DFT results

## CuHg2AlTe4 in Pmn2_1, No. 31
r²SCAN+rVV10 results
mean atomic volume: 30.6 Å³/atom

## Y2Se3 in Fddd
r²SCAN+rVV10 results
mean atomic volume: 28.6 Å³/atom

## Ta2V4O9 in P-3c1, No. 165
HSE06 results
mean atomic volume: 11.1 Å³/atom

## Zn3Ga4Ge6N14 in P3, No. 143
r2SCAN results
mean atomic volume: 11.7 Å³/atom

## Ge4Si4B9As8N9 in P3m1, No. 156
r2SCAN results
mean atomic volume: 17.3 Å³/atom

## LaDyAl2O6 in R32, No. 155
r2SCAN results
mean atomic volume: 10.5 Å³/atom

## Li4CaMg4 in I4/mmm, No. 139
r2SCAN results
mean atomic volume: 23.2 Å³/atom

## PaPdGa5 in P4/mmm, No. 123
r2SCAN results
mean atomic volume: 18.4 Å³/atom

## Mg7Co2O9 in Fm-3m, No. 225
HSE06 results
mean atomic volume: 9.3 Å³/atom

## Pb2LuTaO6 in P21/c
r²SCAN+rVV10 results
mean atomic volume: 14.1 Å³/atom

## SrMgTaN3 in Cmcm, No. 63
r2SCAN results
mean atomic volume: 14.0 Å³/atom

## Hf14Os20Ga11 in I4/m
r2SCAN results
mean atomic volume: 15.9 Å³/atom

## MgCd2O3 in Immm
r2SCAN results
mean atomic volume: 11.9 Å³/atom

## Sr2ZnS3 in Pnma, No. 62
HSE06 results
mean atomic volume: 23.7 Å³/atom

## orthorhombic LaGaO3 in Pnma
r2SCAN results
mean atomic volume: 11.8 Å³/atom
observed: volume 11.78 Å³/atom (diffraction)

## TbZnAsO in P4/nmm, No. 129
r2SCAN results
mean atomic volume: 17.3 Å³/atom